Computed values

compound & symmetry & experimental value & functional & volume [A^3/atom] \\
\hline
KTiO(OH)3 & R-3c & - & hybrid DFT (HSE06) & 13.7 \\
zirconium nitride & P6₃/mmc & ZrN (Fm-3m): volume 11.99 Å³/atom (diffraction) & r²SCAN+rVV10 & 12.0 \\
CdSc2Se4 & Fd-3m & - & DFT (r2SCAN) & 25.6 \\
Ca₄Cd₅O₈(OH)F & P3̄m1 & - & HSE06+D3 & 12.5 \\